First-principles data

monoclinic GaTe [C2/m], +4.5% uniaxial strain along [010]; r2SCAN+D3(BJ) (remark: without LO-TO splitting); top zone-centre optical mode: 282 cm-1; vs lab value: unstrained GaTe (monoclinic layered, C2/m): highest zone-centre phonon 283 cm⁻¹ (single crystal, 300 K, micro-Raman)